We ran HSE06 on Co1 Mo3 (space group #223) and found that its magnetic moment per atom is 0.71 μB/atom.

We ran LDA on Hf1 Hg1 I6 (space group #148) and found that its lowest zone-centre optic mode frequency (negative when imaginary) is 28.61 1/cm.

We ran PET-MAD-S 1.6 (machine-learned potential) on Pb5 Pt6 Sn1 (space group #155) (-0.75% isotropic strain within the (0001) plane) and found that its volume is 21.9 Å3/atom.

We ran MACE-MPA-0 (machine-learned potential) on ordered Sn0.5Ge0.5 (space group #164) and found that its volume is 29.6 Å3/atom.

When S5 Te1 Zr3 (space group #156) is calculated with vdW-DF3-opt1, the E_form is -1.59 eV per atom.

We ran PBEsol on Nb1 V1 W2 (space group #225) and found that its second-order elastic constant C44 is 61.87 GPa, its polycrystalline Poisson's ratio ν (Hill average) is 0.362, its polycrystalline longitudinal sound velocity is 5.091 km/s, its aggregate shear-wave velocity V_S is 2.367 km/s and its Debye temperature (elastic) is 319.3 K.

When C1 Ge1 Pb2 (space group #42) is calculated with HSE06, the calculated band gap is 0.00 eV.

When vacancy-ordered double perovskite Rb2SnCl6 is calculated with r2SCAN+SOC, the calculated smallest direct gap is 3.031 eV. When Rb2SnCl6 (Fm-3m) is measured, the optical gap is 4.42 eV (powder, diffuse reflectance).

We ran LDA on Cl1 In1 S1 (space group #11) and found that its calculated smallest direct gap is 1.982 eV.

We ran LDA on H1 V2 (space group #21) and found that its E_form is -0.25 eV per atom.

We ran rSCAN on In2 Sb1 (space group #194) and found that its electronic DOS in a window of about ±0.4 eV centered on the Fermi energy is 0.358 states/eV per atom.

When Ca1 Lu1 Rh2 (space group #123) is calculated with PET-OMat-S (machine-learned potential), the volume is 19.5 Å3/atom.

We ran PBEsol on NbAuAl (space group P-6m2) (remark: without LO-TO splitting) and found that its highest optical phonon frequency at Γ is 344 1/cm.

We ran PBEsol+DMFT on Co6SiGe2 (space group P-62m) and found that its maximum dynamically screened moment of a d shell in the paramagnetic state is 0.440 μB, its max. d-shell μ_inst is 1.456 μB and its quasiparticle mass enhancement 1/Z is 1.753.

When Hf2 La1 Na1 O6 (space group #146) is calculated with r2SCAN, the volume is 13.3 Å3/atom.

We ran HSE06 on Al1 Ru1 Ta1 (space group #74) (remark: without LO-TO splitting) and found that its highest optical phonon frequency at Γ is 516 1/cm.